First-principles data

orthorhombic Au2AgSn in Cmcm, No. 63, (001) slab, 4.9 Å thick film by DFT (r2SCAN) → theoretical band gap 0.00 eV
orthorhombic lithium metatantalate in Cmcm, No. 63, (010) slab, 3.8 Å thick film by DFT (PBE) → theoretical band gap 0.00 eV [measured: bulk LiTaO3 (R3c): band gap = 4.8 eV]
InGaNAs, (11-20) thin film, ~7 Å thick, indexed on the ordered crystal's axes, outermost As replaced by P by DFT (LDA) → theoretical band gap 0.21 eV
stishovite (silicon(IV) oxide) by DFT (LDA) → theoretical band gap 5.81 eV [measured: optical gap = 8.75 eV (single crystal, 290 K, optical absorption threshold)]
rhombohedral InSbSe3 in R3m, No. 160, two-dimensional structure, 1 monolayer by hybrid DFT (HSE06) → theoretical band gap 1.23 eV [measured: bulk InSbSe3 (Pnma): band gap = 0.92 eV (optical measurement)]
Hf4TiSnS12 in P-1 by DFT (LDA) → theoretical band gap 0.16 eV
monoclinic InGaAl3Sb5 in Cm, No. 8 by HSE06@PBE → theoretical band gap 1.24 eV
hexagonal lutecium in P6_3/mmc, No. 194, (0001) slab, 8.0 Å thick film by r2SCAN+D3(BJ) → theoretical band gap 0.00 eV [measured: bulk Lu (P63/mmc): band gap = 0 eV (a metal, no gap)]
rhombohedral InAlPAs in R3m, No. 160, (11-20) slab, 6.1 Å thick film by HSE06@PBE → theoretical band gap 1.10 eV
zinc-blende magnesium selenide, (110) slab, 8.4 Å thick film by HSE06@PBE → theoretical band gap 3.73 eV [measured: bulk MgSe (zincblende, F-43m): band gap = 4.0 eV]
HfZrSeS5 in Pm, sheet, 1 layer by PBE+D3(BJ) → theoretical band gap 0.83 eV
hcp elemental rhodium by revPBE → theoretical band gap 0.00 eV [measured: Rh (Fm-3m): band gap = 0 eV (a metal, no gap)]
cubic Zn8SeS6O in F-43m, No. 216 by HSE06@PBE → theoretical band gap 1.70 eV
Os2Ru2GeSn3 in P1 by AM05 (remark: doubtful: the gap is so narrow that the bands may be crossed or inverted) → theoretical band gap 0.02 eV
diamond cubic elemental silicon, (001) slab, H-terminated 4.1 Å slab by DFT (r2SCAN) → theoretical band gap 2.52 eV [measured: bulk Si (diamond structure, Fd-3m): band gap = 1.1 eV (0 K)]
ferruccite (NaBF4) in Cmcm, (001) surface, 13.7 Å film by DFT (r2SCAN) → theoretical band gap 8.90 eV